{"formula": "tetragonal diruthenium trisilicide", "case": "uniaxial strain ε = -4.5% along [001]", "xc": "PBEsol", "a-axis length [Å]": 5.626, "lattice constant c [Å]": 8.447, "D_calc [g/cm^3]": 7.114, "mean NN distance [Å]": 2.310, "shortest Ru–neighbor distance in the first coordination shell [Å]": 2.287, "maximum first-shell Ru–neighbour separation r_max [Å]": 3.028, "lab value": "unstrained Ru2Si3 (tetragonal, P-4c2): a = 5.52 Å, density 6.96 g/cm³ (300 K)"}
{"formula": "CrFePt3Ni3", "sg": "P-4m2", "xc": "PBE", "D_calc [g/cm^3]": 13.69, "mean NN distance [Å]": 2.602, "a-axis length [Å]": 3.742, "lattice constant c [Å]": 7.529, "average nearest-neighbor distance at the 12-coordinate Cr site [Å]": 2.696}
{"formula": "Sc2Cl3Br3", "sg": "R3", "xc": "vdW-DF-cx", "volume per atom [Å^3/atom]": 26.5}
{"formula": "FeB-type lanthanum monosilicide", "xc": "r2SCAN", "DOS within ~0.2 eV of E_F [states/eV per atom]": 0.829}
{"formula": "TaNiAl2", "sg": "I-4m2", "case": "-4.5% uniaxial strain along [001]", "xc": "SCAN", "DOS within ~0.2 eV of E_F [states/eV per atom]": 0.727, "average v_F [10⁵ m/s]": 3.237}
{"formula": "NaAg7O4", "sg": "R-3m", "xc": "mBJ", "computed direct band gap [eV]": 1.065}
{"formula": "ZnSiSb2", "sg": "P3m1", "xc": "PBE", "formation enthalpy [eV per atom]": 0.11}
{"formula": "WMoS4", "sg": "P-6m2", "case": "+1.5% uniaxial strain along [0001]", "xc": "rev-vdW-DF2", "computed direct band gap [eV]": 1.522, "lab value": "unstrained Mo0.5W0.5S2 (alloy, P63/mmc): smallest direct gap 1.86 eV (300 K, A exciton transition energy, exciton binding not added)"}
{"formula": "Au2ZnGeS4", "sg": "I-42m", "case": "under 1.5 GPa", "xc": "PBE", "computed E_gap [eV]": 0.00}
{"formula": "molybdenum monocarbide", "sg": "Cmcm", "xc": "optB88-vdW", "DOS within ~0.2 eV of E_F [states/eV per atom]": 0.506, "average v_F [10⁵ m/s]": 5.814}
{"formula": "anatase titanium(IV) oxide", "xc": "rev-vdW-DF2", "remark": "without LO-TO splitting", "top zone-centre optical mode [cm⁻¹]": 618, "lab value": "highest zone-centre phonon 639 cm⁻¹ (anatase, powder, Raman)"}
{"formula": "Ba2TaIrO6", "sg": "P4/mmm", "xc": "r2SCAN", "formation enthalpy [eV per atom]": -2.62}
{"formula": "Al3P2Sb", "sg": "Imm2", "xc": "PBE", "formation enthalpy [eV per atom]": -0.43}
{"formula": "B2PN", "sg": "P-4m2", "xc": "PBE", "remark": "without LO-TO splitting", "top zone-centre optical mode [cm⁻¹]": 895}
{"formula": "MgZn3S4", "sg": "P3m1", "case": "[0001] axis strained by -3.6%, remaining dimensions unchanged", "xc": "PBEsol", "strain energy per atom [meV/atom]": 11.52, "uniaxial tensile stress (negative in compression) [GPa]": -4.990}
{"formula": "LiCaSb", "sg": "P4/nmm", "xc": "PBE", "harmonic average of the effective mass of holes over crystal directions [m0]": 0.274}
{"formula": "lithium gallium ditelluride", "sg": "R3m", "xc": "r2SCAN", "formation enthalpy [eV per atom]": -0.65}
{"formula": "β-trisilicon tetranitride", "case": "uniaxial strain ε = +1% along [0001]", "xc": "PBE", "strain energy per atom [meV/atom]": 1.528, "uniaxial tensile stress (negative in compression) [GPa]": 4.728}
{"formula": "trilithium nitride", "sg": "P6/mmm", "case": "(0001)-plane biaxial strain: +1%, cell clamped out of plane", "xc": "PBEsol", "remark": "doubtful", "lowest optical-branch frequency at the BZ center (negative for an imaginary mode) [cm⁻¹]": -79.11, "average ε_∞": 5.981, "directionally averaged long-wavelength refractive index": 2.446, "lab value": "unstrained Li3N (P6/mmm): refractive index 2.12 (at 589 nm)"}
{"formula": "As3Sb", "sg": "Pm", "case": "under 0.5 GPa", "xc": "PET-OMAD-S+D3(BJ) (machine-learned potential)", "volume per atom [Å^3/atom]": 21.7}
{"formula": "BaCaNb2O6", "sg": "P4/mmm", "xc": "PBE", "DOS within ~0.2 eV of E_F [states/eV per atom]": 0.241}
{"formula": "rutile CrO2", "sg": "P42/mnm", "xc": "SCAN", "DOS within ~0.2 eV of E_F [states/eV per atom]": 0.160, "spin polarization P close to the Fermi level [%]": 100, "highest spin moment of any atom [Bohr magnetons]": 2.227}
{"formula": "Li4TiCO6", "sg": "C2", "xc": "MACE-MPA-0 (machine-learned potential)", "formation enthalpy [eV per atom]": -2.31}
{"formula": "Ti3Se2O4", "sg": "C2", "xc": "PBE", "D_calc [g/cm^3]": 2.667, "mean NN distance [Å]": 1.943, "a-axis length [Å]": 5.914, "cell length b [Å]": 11.40, "lattice constant c [Å]": 6.768, "lattice parameter β (conventional cell) [degrees]": 94.11}
{"formula": "HfSSe", "sg": "C2/m", "case": "+1.2% shear deformation between [010] and [100]", "xc": "rev-vdW-DF2", "harmonic average of the effective mass of holes over crystal directions [m0]": 0.265, "strain energy per atom [meV/atom]": 0.180, "shear component of the stress tensor [GPa]": 0.200}
{"formula": "Sn2STe3", "sg": "P3m1", "xc": "rev-vdW-DF2", "volume per atom [Å^3/atom]": 30.0}
{"formula": "InAl3N4", "sg": "Pm", "xc": "PBEsol", "average nearest-neighbor distance at the 4-coordinate Al site [Å]": 1.918}
{"formula": "NaPt2S3", "sg": "R-3m", "xc": "PET-OMAD-S (machine-learned potential)", "volume per atom [Å^3/atom]": 20.2}
{"formula": "Cr3ReSi4", "sg": "R3", "xc": "PBEsol", "D_calc [g/cm^3]": 7.679, "mean NN distance [Å]": 2.320, "a-axis length [Å]": 6.520, "lattice constant c [Å]": 8.010, "average nearest-neighbor distance at the 13-coordinate Re site [Å]": 2.655}
{"formula": "LiYSe2", "sg": "R-3m", "xc": "PBEsol", "computed E_gap [eV]": 1.34}
{"formula": "PbZrO2Se", "sg": "P4mm", "case": "-2% equibiaxial strain in (100)", "xc": "GLLB-SC", "harmonic average of the effective mass of holes over crystal directions [m0]": 0.654}
{"formula": "Mg3Co5O8", "sg": "P3m1", "xc": "rigid-ion Morse (force field)", "remark": "not the ground state", "shear modulus (VRH average) [GPa]": 32.07, "Hill-averaged Young's modulus [GPa]": 88.17, "C11 [GPa]": 170.4, "C12 [GPa]": 110.2, "C13 [GPa]": 97.56, "C33 [GPa]": 127.1}